Calculated properties

Crystal; Symmetry; Case; expt.; Method; Remark; Work function φ [eV]
cubic AlYLaMg (110); F-43m, no. 216; 7.9 Å film; -; GGA-PBEsol; -; 3.53
tetragonal Ga2MgSiAs4 (100); I-42m, no. 121; 5.8 Å film; -; GGA-PBEsol; doubtful; 4.49
tetragonal BiAu4Pd5 (110); P4/mmm, no. 123; 7.1 Å film; -; GGA-PBEsol; doubtful: the cells may differ in a second way, such as a distortion that only some of them made, so their differences needn't come from the stated change; 5.11
GaRuMg; -; (100)-oriented film, about 10 Å thick (on the ordered crystal's own axes), with Zn for the outermost Ga; -; r²SCAN; -; 4.32
trigonal MnSeTe; P3m1, no. 156; free-standing 2D crystal, 3 layers; -; LDA; doubtful; 4.72
monoclinic VHf2S4Se2; C2/m, no. 12; free-standing 2D crystal, 1 layer; -; rVV10; -; 5.91
Na2LiCoH6; -; (110) film, about 7 Å thick, with Cl for the outermost H; -; N12-SX; doubtful: this k-mesh is coarse for a metal; 3.76
monoclinic Nb2NiS6; C2/m, no. 12; free-standing 2D crystal, 1 layer; -; LDA; -; 5.78
orthorhombic NiIr2 (010); Immm, no. 71; 12.9 Å film; -; EV93; -; 4.85
rhombohedral CuBa (11-20); R-3m, no. 166; 6.6 Å film; CuBa (P63/mmc): work function 2.5 eV; rev-vdW-DF2; -; 2.63
rhombohedral Zn3Sr (11-20); R-3m, no. 166; 8.6 Å film; -; OFR2; -; 3.41
CaMgIn; Pnma; (100) surface, 7.7 Å film; -; HSE06; -; 3.03
tetragonal Al3CuAg3 (110); I4mm, no. 107; 8.4 Å film; -; HISS; doubtful: the k-mesh, or the interpolation on it, may be too coarse; 4.47
rhombohedral V3C2 (0001); R-3c, no. 167; 9.1 Å film; -; r²SCAN; -; 5.17
tetragonal La2AsSe (110); P4/mmm, no. 123; 12.1 Å film; -; r²SCAN+SOC; -; 2.61
Fe4YGe2; -; (100)-oriented film, about 7 Å thick; -; r²SCAN; doubtful; 4.52